Crystal & Symmetry & System & Theory & Remark & Result & measured \\
\hline
rhombohedral BiFeO3 & R3c & +1.6% uniaxial strain along [0001] & PBE & not the ground state & calculated band gap 0.00 eV & - \\
ordered Hg₀.₅Zn₀.₅S & P3m1, no. 156 & +2% biaxial strain in the (11-20) plane & LDA & - & volume per atom 22.0 Å³/atom & - \\
KBSe₂ & Cm, no. 8 & at 5 GPa & PBEsol & - & a 10.44 Å; unit-cell edge length b 3.240 Å; c 5.623 Å; density 4.116 g/cc; average nearest-neighbor distance ⟨dNN⟩ 2.169 Å & - \\
AlSb & F-43m & -4.5% biaxial strain in the (001) plane, other dimensions held & GW (G₀W₀@PBE) & - & calculated direct band gap 3.088 eV & unstrained AlSb (F-43m): smallest direct gap = 2.22 eV \\
Y₃Si₂Cl & P3̄m1, no. 164 & - & LDA & - & calculated band gap 0.00 eV & - \\
CsPbFBr2 & P4/mmm & - & LDA & - & density 5.359 g/cc; average nearest-neighbor distance ⟨dNN⟩ 2.854 Å; a 5.897 Å; c 4.625 Å; average nearest-neighbor distance at the 2-coordinate F site 2.312 Å & - \\
La4Mn3FeSi4 & Pmm2 & +3% biaxial strain in the (001) plane & PBEsol & - & volume per atom 19.9 Å³/atom & - \\
SnSi₂Ge₃ & I4̄m2, no. 119 & +2% biaxial strain in the (001) plane & PBEsol & - & energy difference ΔE with respect to the unstrained lattice 6.724 meV atom⁻¹; average of the two in-plane principal stresses (tension taken as positive) 2.294 GPa & - \\
WTe₂ & - & 2D sheet, +1.5% uniaxial strain along a shortest lattice vector & SCAN & - & EA 3.73 eV & - \\
GeCrTe₃ & - & 2D sheet, +3.6% biaxial strain in its plane & TPSS & - & CBM effective mass 0.61 m_e & - \\
La₂ScAlO₆ & R3̄, no. 148 & - & SevenNet-0 (machine-learned potential) & - & volume per atom 12.3 Å³/atom & - \\
CdSnO₂ & P4mm, no. 99 & - & rev-vdW-DF2 & - & a 4.052 Å; c 16.63 Å; density 6.401 g/cc; average nearest-neighbor distance ⟨dNN⟩ 2.236 Å & - \\
MgVPBr & P4/mmm, no. 123 & - & PET-OMat-S (machine-learned potential) & - & incompressibility 59 GPa & - \\
vacancy-ordered double perovskite Cs2SnCl6 & Fm-3m & +0.8% uniaxial strain along [001] & r²SCAN+D3(BJ) & - & CBM effective mass 0.57 m_e & - \\
HfGe₃O₈ & Pmmm, no. 47 & - & PBE & - & calculated band gap 1.04 eV & - \\
PtCu3Sn4 & P2/m & - & r²SCAN+SOC & - & calculated band gap 0.00 eV & - \\